Calculated properties

TaCo2Sn (space group Fm-3m) was studied in vdW-DF-C09 (remark: doubtful: the smearing may have much effect on the result), where its magnetic moment equals 0.32 μB per atom.
Within DFT (PBE), cubic NiO (at p = 5 GPa) (remark: doubtful) is found to have a computed band gap of 0.00 eV. When NiO (Fm-3m) at ambient pressure is measured, the band gap is 4.2 eV (probably optical gap).
Within rSCAN, Li$_{2}$CoMn$_{3}$O$_{8}$ (space group R3m, rhombohedral) is found to have a magnetic moment of 0.43 μB per atom.
zinc blende Si$_{0.5}$Ge$_{0.5}$ (space group F$\bar{4}$3m, cubic) was studied in PET-OMAD-S (machine-learned potential) (remark: without LO-TO splitting), where its highest zone-center phonon equals 403 cm⁻¹. In experiments on Si0.5Ge0.5 (diamond-type random alloy, Fd-3m), the highest zone-centre phonon is 490 cm⁻¹ (film, 300 K, Raman scattering).
AgNO$_{2}$ (space group Imm2, orthorhombic) (uniaxial strain ∥ [100]: +2.4%) was studied in rev-vdW-DF2, where its hole mass (harmonic mean over directions) equals 1.705 m_e, its energy relative to the unstrained cell equals 0.096 meV/atom and its uniaxial stress, positive in tension equals 0.325 GPa.
Within MACE-MPA-0+D3(BJ) (machine-learned potential), ordered InTe$_{0.5}$Se$_{0.5}$ (space group R3m, rhombohedral) is found to have a shear modulus (Hill average) of 11.76 GPa, a Young's modulus (Hill average) of 30.45 GPa, an elastic constant C11 of 51.25 GPa, an elastic constant C12 of 18.42 GPa, an elastic constant C13 of 12.08 GPa and an elastic constant C33 of 38.25 GPa.
Within bond-order (force field), ZnTe (uniaxial strain ∥ [110]: +3%) is found to have an energy relative to the unstrained cell of 3.957 meV/atom and a uniaxial stress, positive in tension of 1.466 GPa.
Within PET-OMat-S (machine-learned potential), ordered InP$_{0.5}$As$_{0.5}$ (space group Pmn2$_{1}$, orthorhombic) is found to have a volume of 28.0 Å³ per atom.
Within DFT (PBEsol), a 2D sheet of CdI$_{2}$ is found to have an electron affinity of 3.85 eV.
TaSbO$_{5}$ (space group Pmc2$_{1}$, orthorhombic) was studied in PET-OMat-S (machine-learned potential), where its shear modulus (Hill average) equals 71.18 GPa, its Young's modulus (Hill average) equals 188.7 GPa, its Poisson's ratio (Hill average) equals 0.326, its longitudinal speed of sound in a polycrystal equals 6.549 km/s, its transverse speed of sound in a polycrystal equals 3.330 km/s and its elastic Debye temperature equals 459.4 K.
Within r2SCAN meta-GGA, ordered AlP$_{0.25}$As$_{0.75}$ (space group Cm, monoclinic) (with the lattice vectors of Ga$_{4}$PAs$_{3}$) is found to have a hole mass (harmonic mean over directions) of 0.291 m_e.
Within RPBE, MgAlCH (space group P4/mmm, tetragonal) (uniaxial strain ∥ [110]: -0.75%) is found to have a lowest optical phonon at the zone centre (negative if imaginary) of 191.8 cm⁻¹.